We ran r2SCAN+rVV10 on Ti3Nb9AlSb3 (R3, no. 146) and found that its average volume per atom is 17.9 Å3/atom.

When Cu3Ga2VO6 (C2/m, no. 12) is calculated with r2SCAN+U, the average volume per atom is 11.1 Å3/atom.

We ran r2SCAN meta-GGA on Sc4Pt4Sb3Te (P-43m, no. 215) and found that its average volume per atom is 21.6 Å3/atom.

When Li4CuZnSi2 (I-42d, no. 122) is calculated with r2SCAN meta-GGA, the average volume per atom is 12.8 Å3/atom.

We ran r2SCAN meta-GGA on MgPdF6 (R-3) and found that its average volume per atom is 11.9 Å3/atom. Measurements on MgPdF6 (R-3) find a volume of 12.06 Å³/atom (diffraction).

When ZnInON (P3m1, no. 156) is calculated with HSE06 hybrid DFT, the average volume per atom is 13.9 Å3/atom.

We ran r2SCAN meta-GGA on Li2Nb5Pd (P4mm, no. 99) and found that its average volume per atom is 17.2 Å3/atom.

When MgCu2Sn (P63/mmc) is calculated with r2SCAN meta-GGA, the average volume per atom is 16.3 Å3/atom.

We ran r2SCAN meta-GGA on LiSc2O3 (Cmmm, no. 65) and found that its average volume per atom is 10.2 Å3/atom.

We ran r2SCAN meta-GGA on TiRe4N3 (P63/mmc, no. 194) and found that its average volume per atom is 10.9 Å3/atom.

We ran r2SCAN meta-GGA on Sr3LaGa2Ir2As2O6 (P4mm, no. 99) and found that its average volume per atom is 15.5 Å3/atom.

When ErSCl (Pmmn, no. 59) is calculated with r2SCAN+rVV10, the average volume per atom is 25.7 Å3/atom.

When smirnite (Bi2O2(TeO3)) is calculated with r2SCAN+rVV10, the average volume per atom is 16.3 Å3/atom. In the lab, it shows a volume of 16.48 Å³/atom (diffraction).

We ran r2SCAN meta-GGA on Sr3Ti2TaO9 (P-3c1, no. 165) and found that its average volume per atom is 12.3 Å3/atom.

We ran r2SCAN meta-GGA on Cs6MgTl6Sn6 (R-3, no. 148) and found that its average volume per atom is 41.7 Å3/atom.

When TlCuHfSe3 (Cmcm) is calculated with r2SCAN meta-GGA, the average volume per atom is 23.9 Å3/atom.